Calculated properties

1. alpha-Ti3SiC2: optB88-vdW magnetic moment per atom 0.00 Bohr magnetons per atom
2. NbMn2 [P63/mmc]: r2SCAN+D4 (remark: in its own antiferromagnetic order) magnetic moment per atom 0.00 Bohr magnetons per atom
3. EuBiW2O9 [Pnma]: r2SCAN+D3 magnetic moment per atom 0.46 Bohr magnetons per atom
4. hexagonal MnPtGa [P63/mmc]: B3LYP magnetic moment per atom 1.42 Bohr magnetons per atom; vs observed: saturation moment per atom 1.05 μB (Ni2In type, powder, magnetometry)
5. NaYbP2S6 [P-1]: DFT-r2SCAN magnetic moment per atom 0.10 Bohr magnetons per atom
6. CeSn3 [Pm-3m]: optB88-vdW (remark: in its own antiferromagnetic order) magnetic moment per atom 0.00 Bohr magnetons per atom
7. GdRh2 [Fd-3m]: DFT-PBEsol magnetic moment per atom 2.33 Bohr magnetons per atom; vs observed: saturation moment per atom 2.27 μB (cubic Laves)
8. perovskite NaMnF3: vdW-DF2 (remark: in its own antiferromagnetic order) magnetic moment per atom 0.00 Bohr magnetons per atom
9. Co2SiO4 [Pnma]: revPBE+D3 (remark: D3 may have made this false; in its own antiferromagnetic order) magnetic moment per atom 0.00 Bohr magnetons per atom
10. double perovskite Cs2NaFeCl6 [Fm-3m]: DFT-HSE06 (remark: in its own antiferromagnetic order) magnetic moment per atom 0.00 Bohr magnetons per atom
11. NiCO3 [R-3c]: r2SCAN+D3 (remark: D3 may have made this false; in its own antiferromagnetic order) magnetic moment per atom 0.00 Bohr magnetons per atom
12. CePt2 [Fd-3m]: MS2 magnetic moment per atom 0.32 Bohr magnetons per atom
13. chalcopyrite CuFeS2: DFT-PBEsol (remark: in its own antiferromagnetic order) magnetic moment per atom 0.00 Bohr magnetons per atom
14. KFeO2 [Pbca]: optB88-vdW (remark: in its own antiferromagnetic order) magnetic moment per atom 0.00 Bohr magnetons per atom
15. cubic double perovskite Ba2YbTaO6: revPBE (remark: in its own antiferromagnetic order) magnetic moment per atom 0.00 Bohr magnetons per atom
16. MnBr2 [P-3m1]: r2SCAN+D3 (remark: D3 may have made this false; in its own antiferromagnetic order) magnetic moment per atom 0.00 Bohr magnetons per atom
17. CuMnO2 [C2/m]: HSE06+D3 (remark: in its own antiferromagnetic order) magnetic moment per atom 0.00 Bohr magnetons per atom
18. NaCrSi2O6 pyroxene: rev-vdW-DF2 (remark: in its own antiferromagnetic order) magnetic moment per atom 0.00 Bohr magnetons per atom
19. TiNiSb [F-43m]: DFT-PBEsol magnetic moment per atom 0.00 Bohr magnetons per atom
20. hcp Gd [P63/mmc]: DFT-r2SCAN magnetic moment per atom 7.93 Bohr magnetons per atom; vs observed: saturation moment per atom 7.63 μB (hcp)
21. YCrO4 [I41/amd]: BEEF-vdW magnetic moment per atom 0.17 Bohr magnetons per atom
22. tetragonal Heusler Rh2FeSn: DFT-r2SCAN magnetic moment per atom 1.03 Bohr magnetons per atom; vs observed: saturation moment per atom 0.76 μB (tetragonally distorted Heusler, from low-field study)
23. Ba2Cu3O4Cl2 [I4/mmm]: vdW-DF2 magnetic moment per atom 0.07 Bohr magnetons per atom
24. BaMn2As2 [I4/mmm]: BEEF-vdW (remark: in its own antiferromagnetic order) magnetic moment per atom 0.00 Bohr magnetons per atom